body-centered orthorhombic BeH2 by HSE06+D3, Reuss's bound, as under hydrostatic pressure -> B0 30 GPa
monoclinic ZnAs2 by DFT-PBE -> cell volume per atom 24.2 Å3/atom; vs measured: volume = 23.29 Å³/atom (diffraction)
orthorhombic SiP (space group Cmc21), on the r2SCAN+rVV10 structure by DFT-HSE06 -> computed E_gap 1.87 eV; vs measured: band gap = 1.71 eV
Ba2B6O9(OH)4 (space group P2_1), using the r²SCAN-relaxed structure by G0W0@r²SCAN, plus r²SCAN's shift by spin-orbit coupling -> computed lowest direct bandgap 8.69 eV
skutterudite RhAs3 by vdW-DF2 -> ΔEf -0.28 eV atom⁻¹
sodium chloride NaCl by DFT-PBEsol -> single-crystal elastic constant C33 54.9 GPa, single-crystal elastic constant C44 12.1 GPa, single-crystal elastic constant C66 12.1 GPa; vs measured: C44 = 12.7 GPa (NaCl structure, 298 K, adiabatic), C66 = 12.8 GPa (single crystal)
columbite MgNb2O6 by B3LYP -> ΔEf -3.04 eV atom⁻¹; vs measured: formation enthalpy = -2576 kJ/mol, or -2.966 eV/atom (powder, DSC heat of reaction of MgO with Nb2O5)
ilmenite FeTiO3 (space group R-3) by HSEsol -> computed lowest direct bandgap 2.17 eV
T′-Nd2CuO4 (space group I4/mmm) by DFT-HSE06 -> lattice parameter along the a axis 3.950 Å, lattice constant c 12.230 Å; vs measured: a = 3.949, c = 12.187 Å (293 K, diffraction)
lanthanum gold antimonide LaAuSb2 (space group P4/nmm) by revPBE -> cell volume per atom 27.1 Å3/atom; vs measured: volume = 25.66 Å³/atom (diffraction)
dolerophanite (Cu2O(SO4)) by rev-vdW-DF2 -> cell volume per atom 12.1 Å3/atom; vs measured: volume = 11.94 Å³/atom (diffraction)
chalcopyrite ZnSiP2 (space group I-42d) by revPBE -> static dielectric constant κ 12.4; vs measured: static permittivity = 11.2